DFT results

WO(P$_{2}$O$_{7}$) (space group C2/m, #12), O$_{i}$
functional: r²SCAN+rVV10 with HSE06 band edges
classical barrier for electron capture by multiphonon emission at a center of charge +1: 0.18 eV

rutile NbO2 (space group P42/mnm)
functional: r²SCAN
daylight transmittance of a 10 nm film: 76 %

low quartz (silicon dioxide), F$_{O}$-N$_{O}$ complex
functional: HSE
remark: shallow levels aren't counted
most positive stable net charge: 2 e

AgSnAsTe3 (space group P21/m)
functional: r²SCAN+SOC
remark: The undoped crystal's own electrons and holes change the coefficient by 10 μV/K or more up to 10¹⁹ per cm³ at 600 K and up to 10²⁰ at 900 K, and the second set's often at heavier doping and lower temperature too. Those values, of which some even have their sign reversed, hang on the gap, and on giving electrons and holes the same relaxation time. r2SCAN usually makes a gap too narrow. HSE06 gives these bands a gap of 0.53 eV
Seebeck coefficient along the maximum-conductivity direction at zero doping and T = 600 K: 124 μV K⁻¹
Seebeck coefficient along the maximum-conductivity direction at zero doping and T = 900 K: 47 μV K⁻¹

BaPtCuIn$_{5}$ (space group Imm2, #44)
functional: r²SCAN
EFG V$_{zz}$ (Pt): -0.63 ×10²¹ V/m²
asymmetry parameter of the electric field gradient at Pt: 0.85

ordered ZnTe$_{0.8}$S$_{0.2}$ (space group Imm2, #44)
functional: r²SCAN+rVV10
√⟨u²⟩ per Cartesian component for Zn at 0 K: 0.049 Å
√⟨u²⟩ per Cartesian component for Te at 0 K: 0.039 Å
√⟨u²⟩ per Cartesian component for S at 0 K: 0.051 Å

EuPtGe$_{3}$ (space group I4mm, #107)
functional: r²SCAN+U
Néel transition temperature: 12 K
molecular-field ordering temperature: 13 K
Θ$_{CW}$: -17 K
magnon bandwidth: 1.3 meV
measured: Néel temperature 11 K (by heat capacity, on a single crystal)

LaIr4In2Ge4 (space group I-42m)
functional: r²SCAN
EFG V$_{zz}$ (Ir): -12.6 ×10²¹ V/m²
asymmetry parameter of the electric field gradient at Ir: 0.09

ScCoNiIn (space group F-43m)
functional: r²SCAN+SOC
magnetic anisotropy energy density: -0.12 MJ/m³
magneto-crystalline anisotropy energy E$_{MCA}$: -0.044 meV per magnetic atom

ordered Ge$_{0.3125}$Si$_{0.6875}$ (space group P1, #1)
functional: HSE06+SOC
Seebeck coefficient along the maximum-conductivity direction at zero doping and T = 900 K: -22 μV K⁻¹

CaPd$_{3}$Pt$_{2}$ (space group P6/mmm, #191)
functional: r²SCAN
magnitude of the Pd quadrupole coupling constant: 9.28 MHz
highest ν$_{NQR}$(Pd): 2.66 MHz
EFG V$_{zz}$ (Pt): -2.58 ×10²¹ V/m²
asymmetry parameter of the electric field gradient at Pt: 0.00

amorphous Ti0.9Si0.1O2 on Si3Ge
functional: r²SCAN with hybrid band edges
remark: a learned potential made the glass; this method failed its lab check
conduction-band offset ΔE$_{c}$ (Ti$_{0.9}$Si$_{0.1}$O$_{2}$ minus Si$_{3}$Ge): 0.52 eV

Ca$_{2}$Zn$_{4}$GaGe$_{3}$ (space group P$\bar{4}$m2, #115)
functional: r²SCAN
stiffness coefficient c$_{12}$: 47.1 GPa
stiffness coefficient c$_{44}$: 17.6 GPa

BaPdAuGaSn (space group P4/nmm, #129)
functional: r²SCAN
magnitude of the Au quadrupole coupling constant: 52.3 MHz
highest ν$_{NQR}$(Au): 26.1 MHz

Pd$_{2}$PtCu$_{5}$ (space group I4/mmm, #139)
functional: r²SCAN
EFG V$_{zz}$ (Pd): 0.69 ×10²¹ V/m²
magnitude of the Pd quadrupole coupling constant: 11.0 MHz
highest ν$_{NQR}$(Pd): 3.29 MHz
EFG V$_{zz}$ (Pt): -0.56 ×10²¹ V/m²
asymmetry parameter of the electric field gradient at Pt: 0.00

La$_{2}$FeAuN (space group P4/mmm, #123)
functional: r²SCAN+SOC
magnetic anisotropy energy density: 0.054 MJ/m³
magneto-crystalline anisotropy energy E$_{MCA}$: 0.036 meV per magnetic atom

La$_{2}$Pd$_{3}$PtGa$_{4}$ (space group P$\bar{4}$m2, #115)
functional: r²SCAN
EFG V$_{zz}$ (Pt): 8.00 ×10²¹ V/m²
asymmetry parameter of the electric field gradient at Pt: 0.00

gray arsenic
functional: r²SCAN
remark: it relaxed far from the starting structure
single-crystal elastic constant C33: 7.5 GPa
single-crystal elastic constant C44: 1.5 GPa
measured: C33 59.11 GPa (295 K, quoted from Pace et al.), C44 22.5 GPa (trigonal, single crystal, 298 K)

Ca$_{3}$HfZr$_{2}$N$_{6}$ (space group C2/m, #12), Nb$_{Zr}$, in the growth that favours it most
functional: r²SCAN with HSE06 band edges
remark: further charges may be stable
formation energy at the VBM for charge state +1: -1.43 eV
formation energy at the VBM for charge state 0: -0.01 eV

Ra$_{2}$CuMn(P$_{2}$O$_{7}$)$_{2}$ (space group P1, #1)
functional: r²SCAN+U shifted to the HSE06 gap
E$_{onset}$ (direct absorption, α = 10/μm): 5.09 eV

PbFCl-type lanthanum fluoride sulfide
functional: r²SCAN
polaron effective mass m$_{p}$* (holes): 3.4 m0

C$_{16}$H$_{18}$O$_{6}$ (space group P$\bar{1}$, #2)
functional: r²SCAN+rVV10 shifted to the HSE06 gap
ideal solar cell efficiency for a 0.5 μm thick absorber with direct absorption only: 1.8 %

OsOCl$_{3}$ (space group P4$_{2}$/mnm, #136), 189Os Mössbauer spectroscopy
functional: r²SCAN+rVV10
electric quadrupole interaction parameter eQV_zz for osmium: -33.42 mm/s
EFG V$_{zz}$ (Os): -46.9 ×10²¹ V/m²
asymmetry parameter of the electric field gradient at Os: 0.01

ordered CuGa$_{0.5}$Al$_{0.5}$O$_{2}$ (space group P$\bar{3}$m1, #164)
functional: r²SCAN+SOC
thermoelectric power of the undoped crystal at 900 K with density-of-states scattering: -897 μV K⁻¹